Simulation summary

At the r²SCAN+U level, tetragonal Ag1 F6 Ni2 Rb1 (space group P4/mmm) shows a net magnetization of 0.0 Bohr magnetons per atom.

According to r²SCAN, orthorhombic Be1 Mo1 (space group Cmcm) has a volume per atom of 12 Å^3/atom.

At the r²SCAN level, rhombohedral B3 H13 Mg2 (space group R32) shows a calculated minimum direct band gap of 6.60 eV.

At the r²SCAN+U level, orthorhombic Fe1 O6 Si2 Sr1 (space group Cmcm) shows a net magnetization of 0.0 Bohr magnetons per atom.

According to r²SCAN, LiPd2F6 (space group P42nm) has a density ρ of 4.88 g/cm^3 and an E_coh per atom of 3.50 eV atom⁻¹.

In the lab, Au1 I4 Li1 (P21/c) shows a volume of 33.09 Å³/atom (diffraction). According to HSE, triclinic Au1 I4 Li1 (space group P-1) has a volume per atom of 40 Å^3/atom.

Experiment gives O3 W1 (P21/c) a volume of 13.22 Å³/atom (diffraction). According to GGA-PBE, cubic O3 W1 (space group Fd-3m) has a volume per atom of 17 Å^3/atom.

When Ag1 In1 S2 (phase not stated) is measured, the band gap is 1.87 eV (approximate). At the HSE level, rhombohedral Ag1 In1 S2 (space group R-3m) shows a calculated VBM–CBM gap of 1.0 eV.